Ga₄NPAs₂ in P-42m, No. 111, at 2 GPa
functional: DFT (PBEsol)
cell volume per atom: 18.4 A^3/atom

MgSnAs₂ in R3m, No. 160
functional: DFT (PBEsol)
cell volume per atom: 27.5 A^3/atom

TiO2(B) in C2/m, +1.5% uniaxial strain along [010]
functional: GFN1-xTB (tight binding)
cell volume per atom: 10.6 A^3/atom
experimental value: unstrained TiO2 (P42/mnm): volume 10.41 Å³/atom (diffraction)

ordered In₀.₂Al₀.₈P₀.₄As₀.₆ in R3m, No. 160, uniaxial strain ∥ [0001]: -1%
functional: GFN1-xTB (tight binding)
cell volume per atom: 22.3 A^3/atom

BaCd2P2 in P-3m1, +1.6% biaxial strain in the (0001) plane
functional: DFT-LDA
cell volume per atom: 24.5 A^3/atom

Mg2CdZnTe4 in Pm
functional: DFT (PBE)
cell volume per atom: 33.6 A^3/atom

ordered CdSe₀.₅Te₀.₅ in P3m1, No. 156
functional: PET-OMat-S (machine-learned potential)
cell volume per atom: 33.1 A^3/atom

ordered Zr₀.₂₅Ti₀.₇₅Si₀.₇₅Ge₀.₂₅ in Pm, No. 6, ε_biax = -1.2% in the (001) plane
functional: MACE-MPA-0 (machine-learned potential)
cell volume per atom: 15.7 A^3/atom

LuScGa₆N₈ in C2/m, No. 12
functional: DFT (PBEsol)
cell volume per atom: 10.3 A^3/atom

Li₄NbCu₃O₈ in C2/m, No. 12, ε_biax = +3% in the (001) plane
functional: DFT (PBEsol)
cell volume per atom: 9.8 A^3/atom

Cu₂NF in P-4m2, No. 115, ε_biax = -0.8% in the (001) plane
functional: DFT (PBE)
cell volume per atom: 12.0 A^3/atom

rock-salt TaC in Fm-3m
functional: revPBE
cell volume per atom: 11.4 A^3/atom
experimental value: volume 11.04 Å³/atom (diffraction)

ordered Si₀.₅Ge₀.₅ in Pm, No. 6, ε_biax = +1% in the (001) plane
functional: PET-OMAD-S (machine-learned potential)
cell volume per atom: 21.6 A^3/atom

copper(I) selenide in Pn-3m, No. 224
functional: DFT-LDA
cell volume per atom: 22.0 A^3/atom
experimental value: Cu2Se (F-43m): volume 16.60 Å³/atom (diffraction)

Ag2Sn in R-3m
functional: PET-OMAD-S (machine-learned potential)
cell volume per atom: 19.5 A^3/atom

Pb2ZrSnO6 in P4/mmm
functional: DFT (PBEsol)
cell volume per atom: 13.9 A^3/atom